Computed values

Compound & Space group & Case & experiment & Functional & Remark & Magnetization M [Bohr magnetons per atom] \\
\hline
Cs2PuO2Cl4 & C2/m & (001) surface, 17.7 Å film & - & vdW-DF2 & - & 0.2 \\
MnRhTe (110) & No. 216 & 8.6 Å film & - & HSEsol & - & 1.4 \\
GdAu$_2$Si$_2$ & No. 139 & - & - & HSE12s & - & 1.4 \\
Cr$_3$Au$_5$ & No. 65 & - & - & HSE & not the ground state & 1.7 \\
TaCo$_2$Al$_5$ (100) & No. 139 & 5.8 Å film & - & r²SCAN & - & 0.2 \\
TaCo$_2$Ni & - & (0001) film, about 12 Å thick (on the ordered crystal's own axes), with Ir for the outermost Co & - & HSE & - & 0.3 \\
ZnCr$_2$Se$_4$ & No. 227 & - & saturation moment per atom = 0.82 μB (spinel, in a saturating field, 5 K, magnetometry) & HSE & - & 0.9 \\
InCrO3 & R-3 & (10-11) surface, 8.6 Å film & - & mBEEF & - & 0.4 \\
MgCdCuZn3O6 & P3 & - & - & AM05 & - & 0.1 \\
Fe$_3$C & No. 62 & - & saturation moment per atom = 1.2 μB (cementite, 291 K, average per Fe atom at 18 C) & r²SCAN & - & 1.6 \\
RuNi5 & Pmmn & (010) surface, 15.0 Å film & - & r²SCAN & - & 0.9 \\
Fe$_4$Al$_3$ & - & (001) film, about 10 Å thick ({100} on the underlying cubic axes), with Ga for the outermost Al & - & GGA-PBEsol & - & 1.2 \\